DFT results

## HgCd4SSe4 (Imm2)
r2SCAN results
density: 5.865 g/cm³
mean distance to the nearest neighbour: 2.627 Å
lattice constant a: 4.313 Å
lattice constant b: 4.315 Å
lattice constant c: 30.37 Å
mean distance from the Hg site to its 4 nearest neighbours: 2.628 Å

## BiSbSTe2 (#8), +2% uniaxial deformation along [010]
rVV10 results
energy relative to the unstrained cell: 2.043 meV/atom
uniaxial stress, positive in tension: 1.017 GPa

## HgCl2 (#156), constrained to the HgBr2 lattice
r²SCAN+rVV10 results
mean distance to the nearest neighbour: 2.718 Å
mean distance from the Cl site to its 3 nearest neighbours: 2.719 Å

## SrGa2SiN4 (#121), constrained to the CaGa2SiN4 lattice
HSE06 results
computed smallest direct gap: 3.217 eV

## L10 CoPt (P4/mmm), +2% uniaxial strain along [001]
optB88-vdW results
volume: 13.6 Å³/atom
experiment: unstrained CoPt (P4/mmm): volume 13.34 Å³/atom (diffraction)

## ZrNiZnAl (#164), constrained to the ZrNiAuAl lattice
r2SCAN results
computed band gap: 0.00 eV

## CdInAsS (#160), -1.5% uniaxial deformation along [0001]
HSE06 results
computed smallest direct gap: 0.958 eV
energy relative to the unstrained cell: 1.731 meV/atom
uniaxial stress, positive in tension: -1.274 GPa

## Sc2GeSnO6 (R3)
r2SCAN results
remark: without LO-TO splitting
highest zone-center phonon: 644 cm-1

## Mg4N2BrI (#166)
r²SCAN+SOC results
electron effective mass: 0.20 m_e

## SmNi2P2 (#69), +3% biaxial strain parallel to (001)
HSE03 results
computed band gap: 0.00 eV

## YZnGa (#186), at 4 GPa
PET-OMat-S (machine-learned potential) results
remark: without LO-TO splitting
highest zone-center phonon: 225 cm-1

## RbK2Cu3Cl6 (C2/m)
PBEsol results
electron effective mass: 0.62 m_e